Formula & Space group & System & Method & Remark & Result & observed \\
\hline
Mn4B4H & Pmm2 & - & r2SCAN & - & bulk modulus B$_{0}$ 219 GPa & - \\
Fe$_{2}$Ga$_{4}$GeZn & No. 58 & temperature: 600, bands: hse06, carriers: holes, doping: 19 & r2SCAN's bands fitted to HSE06's (with spin-orbit coupling) & - & E$_{CBM}$ − E$_{VBM}$ of the bands used (HSE06+SOC) 0.73 eV & - \\
NaO$_{16}$ScTi$_{7}$ & No. 25 & - & B3LYP & - & magnetization M 0.0 μB per atom & - \\
Hg(IO3)2 & Pca21 & - & r2SCAN+rVV10 & - & calculated band-gap energy 3.0 eV & - \\
CaO$_{6}$Ta$_{3}$ & No. 71 & - & r2SCAN & - & reflectance contrast between polarisations at 555 nm 8 points & - \\
C$_{9}$Sc$_{2}$TiZr$_{6}$ & No. 162 & - & r2SCAN & - & mass density 5.77 g/cm^3; decomposition energy (negative if stable) 74 meV atom⁻¹; energy of cohesion 7.25 eV per atom; N(E$_{F}$) 0.31 per eV per atom & - \\
Al$_{3}$MnNi$_{2}$ & No. 65 & - & r2SCAN+DMFT at 600 K with a fixed double counting, paramagnetic, with an assumed rate for phonons & with mostly assumed scattering & DMFT-calculated specific electrical resistance at 600 K 64 μΩ cm & - \\
Se$_{3}$Ta$_{2}$Zn$_{3}$ & No. 26 & (100) surface plane & r2SCAN & - & surface energy γ 0.2 J/m2 & - \\
Cu$_{2}$IrO$_{5}$ & No. 15 & - & r2SCAN & - & mass density 8.02 g/cm^3; decomposition energy (negative if stable) 70 meV atom⁻¹; energy of cohesion 4.33 eV per atom; N(E$_{F}$) 0.41 per eV per atom & - \\
As$_{4}$Si$_{3}$ & No. 11 & temperature: 300 & Boltzmann equation in the hybrid HSE06 & - & HSE06-BTE ⟨κ$_{l}$⟩ at 300 K 14.66 W/m·K; HSE06 lattice thermal conductivity along the least conductive direction at 300 K 1.81 W/m·K; maximum-to-minimum directional phonon thermal conductivity ratio at 300 K from HSE06 18.1; mean fractional phonon linewidth ⟨Γ/ω⟩ at T = 300 K from HSE06 0.3 %; coherence fraction κ$_{C}$/κ$_{L}$ at 300 K (HSE06, BTE) 0.52 % & - \\
MAX-phase CGaMo$_{2}$ & - & - & PBEsol & - & E$_{f}$ -0.2 eV per atom & - \\
Cd$_{3}$Na$_{2}$O$_{6}$Sn & No. 151 & temperature: 300 & r2SCAN & - & 4ph scattering rate Γ$_{4ph}$ normalised by the total rate for heat-carrying modes at 300 K (BTE with r2SCAN force constants) 14.8 %; r2SCAN BTE mean free path Λ$_{50}$ at 50% thermal conductivity accumulation at 300 K 23.2 nm & - \\
O$_{8}$SnTi$_{3}$ & No. 71 & (010) surface plane & r2SCAN+rVV10 & - & E$_{vac}$ − E$_{VBM}$ 8.0 eV & - \\
β1-AlCu$_{3}$ & - & - & r2SCAN & - & calculated band-gap energy 0.0 eV & - \\
Ac$_{8}$O$_{24}$TmY$_{7}$ & No. 1 & - & r2SCAN & - & E$_{f}$ -3.7 eV per atom & - \\
MnO$_{4}$Pt & No. 14 & - & r2SCAN+U & - & E$_{f}$ -1.2 eV per atom & - \\
paratellurite (O$_{2}$Te) & - & element: O & harmonic phonons in HSE06 (as a correction to r2SCAN's) & - & lowest ω$_{opt}$(Γ) from HSE06 (< 0 if imaginary) 56 cm⁻¹; highest Γ-point phonon frequency without LO-TO splitting (HSE06) 814 cm⁻¹; minimum phonon frequency over cell-doubling q-points from HSE06 (negative values denote imaginary frequencies) 43 cm⁻¹; wavenumber of the largest imaginary mode at the HSE06 level (written as negative, 0 if absent) 0 cm⁻¹; maximum phonon frequency (HSE06) 833 cm⁻¹; average vibrational frequency calculated with the HSE06 hybrid functional 329 cm⁻¹ & highest zone-centre phonon 784 cm⁻¹ (alpha-O2Te tetragonal, single crystal, polarized Raman) \\
Ga$_{2}$GeTe & No. 122 & - & HSE06 & - & calculated lowest direct bandgap 1.13 eV & - \\
CN$_{2}$Sr & No. 58 & - & HSEsol & - & calculated lowest direct bandgap 5.66 eV; calculated band gap including spin-orbit coupling 5.16 eV; mass density 3.34 g/cm^3; decomposition energy (negative if stable) 11 meV atom⁻¹ & - \\
TaV3O6 & R3 & temperature: 300, grain: 50 & r2SCAN+U & - & relative weight of four-phonon processes in the scattering of heat-conducting phonons at 300 K (r2SCAN+U Boltzmann transport) 2.3 %; Λ$_{50}$ (r2SCAN+U phonon BTE, 300 K) 120.9 nm; r2SCAN+U lattice thermal conductivity at 300 K for a grain size of 50 nm, normalized to the bulk value 36 % & - \\
BaMg$_{3}$O$_{12}$TlV$_{3}$ & No. 15 & - & r2SCAN & - & mass density 4.80 g/cm^3; decomposition energy (negative if stable) 51 meV atom⁻¹; energy of cohesion 5.58 eV per atom & - \\
B$_{8}$V$_{3}$ & No. 69 & (021) surface plane & r2SCAN & - & surface energy γ 2.9 J/m2 & - \\
Ta2MnB2 & P4/mbm & (221) surface & r2SCAN & - & WF 4.2 eV & - \\
Al$_{4}$BaO$_{8}$Pb & No. 4 & - & HSE06 & - & κ$_{L}$ along the highest-κ$_{L}$ direction (HSE06, 300 K) 1.92 W/m·K & - \\
Mg$_{2}$S$_{3}$Zn & No. 9 & - & r2SCAN & - & mass density 2.70 g/cm^3; decomposition energy (negative if stable) 29 meV atom⁻¹; energy of cohesion 3.70 eV per atom & - \\
BaO$_{8}$P$_{2}$Si & No. 12 & - & r2SCAN & - & negative of the reaction energy with ice 0.09 eV per molecule; first-step mass uptake from ice 10.1 % & - \\
Al$_{3}$Se$_{4}$ & No. 164 & - & r2SCAN+rVV10 & - & magnetization M 0.0 μB per atom & - \\
CrLi$_{2}$O$_{3}$ & No. 15 & - & r2SCAN+U & - & mass density 3.87 g/cm^3; decomposition energy (negative if stable) 49 meV atom⁻¹ & - \\
AgBa$_{8}$P$_{5}$ & No. 1 & - & r2SCAN+rVV10 & - & bulk modulus B$_{0}$ 34 GPa & - \\
rock-salt ScSe & - & - & isotropic Eliashberg theory in PBEsol & - & superconducting critical temperature T$_{c}$ from the isotropic Eliashberg equations 7.6 K & - \\
CoSbTe & No. 31 & - & r2SCAN & - & mass density 8.16 g/cm^3; decomposition energy (negative if stable) -21 meV atom⁻¹; energy of cohesion 3.36 eV per atom; N(E$_{F}$) 0.22 per eV per atom & CoSbTe (marcasite type, Pnnm): density 8.11 g/cm³ (298 K, X-ray density) \\
AlCdCuTe$_{3}$ & No. 8 & - & Boltzmann equation in r2SCAN+rVV10 & - & wave-like tunneling fraction of the lattice thermal conductivity at 300 K from the Boltzmann transport equation with r2SCAN 0.98 %; ratio of maximum to minimum directional lattice thermal conductivity at 300 K from the Boltzmann transport equation with the r2SCAN functional 1.27; minimum principal component of κ$_{ph}$(300 K) from the BTE at the r²SCAN level 5.00 W/m·K; average phonon linewidth-to-frequency ratio at 300 K from the Boltzmann transport equation with r2SCAN 1.46 %; directionally averaged lattice thermal conductivity κ$_{L}$ at 300 K from the r2SCAN phonon BTE 5.54 W/m·K & - \\